Compound & Space group & System & experiment & Method & Result \\
\hline
zinc monoarsenide & Pbca & - & band gap 0.9 eV (diffuse reflectance) & DFT-HSE06 & computed VBM–CBM gap 0.91 eV \\
SnNbO$_4$ & Cm & - & - & HSEsol & ΔH$_f$ -2.22 eV/atom \\
hafnium trisulfide & P2$_1$/m & temperature: 300, mass of: Hf, mass: 47.9 & - & Boltzmann equation in r2SCAN+rVV10, with Hf's mass set to 47.9 & off-diagonal share of the phonon thermal conductivity at 300 K from r2SCAN Boltzmann transport with one atomic species assigned a different mass 1.00 %; relative weight of four-phonon processes in the scattering of heat-conducting phonons at 300 K after changing the mass of one atomic species (r2SCAN Boltzmann transport) 9.0 %; phonon MFP at 50% κ$_L$ accumulation at 300 K from the r2SCAN BTE with the atomic mass of one element modified 58.4 nm; κ$_L$ along a at 300 K (BTE, r2SCAN, one element's mass modified) 12.99 W m⁻¹ K⁻¹; b-direction κ$_{ph}$ at 300 K from the Peierls–Boltzmann equation at the r²SCAN level, with one element assigned a different atomic mass 22.75 W m⁻¹ K⁻¹; c-axis lattice thermal conductivity at 300 K from the Boltzmann transport equation in r2SCAN with the atomic mass of one element altered 2.16 W m⁻¹ K⁻¹ \\
iron(II) titanate & P-1 & double counting: following, bands: pbesol, kelvin: 600 & - & PBEsol+DMFT at 600 K, paramagnetic & largest long-lived local moment along one axis in paramagnetic DMFT 3.80 μ_B; max. local √⟨m_z²⟩ (DMFT) 3.86 μ_B \\
L10 NiPt & P4/mmm & - & - & DFT-r2SCAN & theoretical density 16.06 g/cm³; E$_{hull}$ (compound itself excluded from the hull) -14 meV/atom; cohesive energy (E$_{coh}$) 5.30 eV/atom; DOS(E$_F$) 1.01 per eV per atom \\
ZrTaSi & Pnma & - & - & anisotropic Eliashberg theory in r2SCAN & Tc within anisotropic Migdal-Eliashberg theory at the r2SCAN level 0.0 K \\
Dy$_6$TlSi$_2$ & P-62m & - & - & DFT-r2SCAN & atomic volume 26.4 A^3/atom \\
Sc$_3$TeI$_7$ & P3m1 & - & - & r2SCAN+rVV10 & magnetic moment per atom 0.00 μB per atom \\